At the r2SCAN meta-GGA level, Al9Ca5 (R-3m) shows a formation energy of -0.34 eV/atom.
According to r2SCAN meta-GGA, Cu in dilute solid solution in Ti5HfC5 (C2/m) has a heat of solution of Cu of 1.48 eV, a heat of solution of Cu at saturation of 1.58 eV, a change of volume by one atom of Cu of 10.2 Å³ and an excess of the heat at saturation over that from the element of 0.10 eV.
At the r²SCAN+U+rVV10 level, a (130)-oriented γ-WFe2O6 surface shows a surface energy of 1.23 J/m2.
At the r2SCAN meta-GGA level, Ca2YSbO6 (R-3) shows a volume of 13.4 Å³/atom.
Measurements on AgGaSe2 (I-42d) find a band gap of 1.7 eV (optical absorption edge) and a band gap of 1.83 eV. According to HSE06 hybrid DFT, chalcopyrite AgGaSe2 (I-42d) has a computed least direct gap of 1.43 eV and a computed band gap with spin-orbit coupling of 1.37 eV.
According to r²SCAN+rVV10, a (201)-oriented SnPdLa surface (Pnma) has a work function of 3.28 eV.
Experimentally, SnHPO3 (Cc) has a volume of 14.62 Å³/atom (295 K, diffraction). According to r2SCAN meta-GGA, SnHPO3 (Cc) has a volume of 15.0 Å³/atom.
At the r2SCAN meta-GGA level, AlTa (Cmmm) shows a shear modulus of 71 GPa and a Young's modulus of 186 GPa.
At the G₀W₀@r²SCAN level, CeCa2O4 (Pbam) shows a computed excess of the least direct gap over the band gap by G0W0, before the exciton of 0.13 eV.
According to r2SCAN meta-GGA, TaFeSi2 (Pbam) has a volume of 12.9 Å³/atom.
According to r2SCAN meta-GGA, Pd14AgSb (I4/mmm) has a bulk modulus of 174 GPa.
At the r2SCAN meta-GGA level, a dilute Th solute in ScZr3N (Pm-3m) shows a heat of solution of Th on Sc's site of 1.08 eV, a heat of solution of Th on Sc's site at saturation of 1.08 eV and a change of volume by one atom of Th on Sc's site of 6.7 Å³.
According to r²SCAN+rVV10, a (110)-oriented Pb2BrClF2 surface (P4/nmm) has a semilocal ionisation energy of 6.63 eV and a semilocal electron affinity of 3.46 eV.
At the TDDFT on the F centre (PBE0, in an embedded cluster) level, B3 MgS shows a mean energy of the F centre's absorption band by TDDFT of 2.97 eV, a photon energy of the lowest part of the F centre's band by TDDFT of 2.97 eV and a splitting of the F centre's band by TDDFT of 0.00 eV.
At the r2SCAN meta-GGA level, MgPdIn4 (I4/mcm) shows a density of 7.34 g/cm³, an energy above competing phases of -2 meV/atom, a cohesive energy of 2.87 eV/atom and a states at Fermi level of 0.40 per eV per atom.
At the r²SCAN+rVV10 level, InSb2Se (P-1) shows a net magnetic moment of 0.00 μB/atom.